Computed values

Crystal  Space group  expt.  Theory  Remark  Highest-frequency Γ mode without LO–TO splitting [cm-1]
Y2HfGeTe6  C2/m, #12  -  r2SCAN+rVV10  without LO-TO splitting  186
vanadium tungsten oxide (V2W2O11)  P-1, #2  -  r2SCAN+U  without LO-TO splitting  1076
Li6Mg3CrGe2O12  P1, #1  -  r2SCAN+U  without LO-TO splitting  802
zinc sulfide (ZnS2)  Pa-3, #205  -  HSE06  without LO-TO splitting  526
spinel ZnFe2O4  Fd-3m  highest zone-centre phonon 647 cm⁻¹ (spinel, 300 K, Raman spectroscopy)  r2SCAN+U  without LO-TO splitting  662
AcZrNbO6  Pna21  -  PBE0  without LO-TO splitting  835
Cu4B4TeSe7  P2, #3  -  HSE06  without LO-TO splitting  647
cadmium zinc phosphide (CdZnP4)  C2, #5  -  HSEsol  without LO-TO splitting  496
La2Al2TeSe5  Amm2, #38  -  r2SCAN+D4  without LO-TO splitting  333
NaBiSiS4  P4/nnc, #126  -  r2SCAN  without LO-TO splitting  538
Cu6Cr3RhMo4O24  C2/c, #15  -  r2SCAN  without LO-TO splitting  762
Ga2GeS  I-42d, #122  -  r2SCANh  without LO-TO splitting  304
zinc tin oxide (Zn2Sn3O8)  C2/m, #12  -  r2SCANh  without LO-TO splitting  666
titanite (CaTiSiO5)  C2/c, #15  -  PBE0  without LO-TO splitting  1003
BaLaScZrO6  C2/m, #12  -  LDA  without LO-TO splitting  762
MgTi2O5  Cmc21  MgTi2O5 (alloy, Cmcm): highest zone-centre phonon 782.5 cm⁻¹ (Raman)  r2SCAN  without LO-TO splitting  809